DFT results

Crystal; Symmetry; Case; expt.; Method; Volume [Å³ per atom]
Si₃Sn; Fmm2; (001) plane strained biaxially by +0.5%; -; MACE-MPA-0 (machine-learned potential); 25.3
BaRh₂; Fd3̄m; -; -; PBE; 20.6
AgAl; I4₁/amd; -; AgAl (R-3m): volume = 17.18 Å³/atom (diffraction); LDA; 15.8
Zr; Fm-3m; -; Zr (Im-3m): volume = 23.72 Å³/atom (diffraction); optB88-vdW; 23.1
Ni₂Ta; I4/mmm; -; volume = 13.11 Å³/atom (diffraction); PBE; 13.3
NaCl-type AsSn; -; -; -; PBE+rVV10L; 24.1
rock-salt TiN; Fm-3m; -1.2% uniaxial strain along [110]; unstrained TiN (Fm-3m): volume = 9.51 Å³/atom (diffraction); PBEsol; 9.2
KYS2; R-3m; -; volume = 25.54 Å³/atom (293 K, diffraction); PW91; 26.1
zinc-blende CSi; -; -; volume = 10.35 Å³/atom (diffraction); PBE; 10.5
3R-CaSi2; R-3m; -; CaSi2 (P-3m1): volume = 22.25 Å³/atom (diffraction); PBE; 22.6
AlB2-type B₂Mg; P6/mmm; external pressure of 10 GPa; B2Mg (P6/mmm) at ambient pressure: volume = 9.68 Å³/atom (diffraction); PBEsol; 8.9
C₂Mg; I4/mmm; -; -; MACE-MPA-0 (machine-learned potential); 12.2
B₆TaV₂; R3̄m; -; -; PBEsol; 8.2
BrLiO₃; R3m; -; -; PBE; 17.3
Hg₂MgTe₃; P3m1; -; -; LDA; 32.9
LiTi₂; I4/mmm; -; -; PET-OMat-S (machine-learned potential); 18.1
B1 AgCl; -; -; volume = 21.33 Å³/atom (diffraction); PBEsol; 20.2
B2 TiRu; Pm-3m; -; volume = 14.47 Å³/atom (diffraction); r2SCAN; 14.4
LaZn; Pm3̄m; -; volume = 26.37 Å³/atom (diffraction); LDA; 24.2
NiAs-type SnCu; P63/mmc; -; volume = 19.33 Å³/atom (diffraction); PBEsol; 18.3
HfTi2N3; I4/mmm; -; -; r2SCAN; 10.3
zinc-blende InP; F-43m; +1.5% uniaxial strain along [001]; unstrained InP (F-43m): volume = 25.03 Å³/atom (diffraction); SCAN; 25.6
MoN₃TiZr; I4mm; -; -; PBEsol; 10.4
Li₂O; Fm3̄m; (001) plane strained biaxially by +1%; unstrained Li2O (Fm-3m): volume = 8.26 Å³/atom (diffraction); LDA; 7.7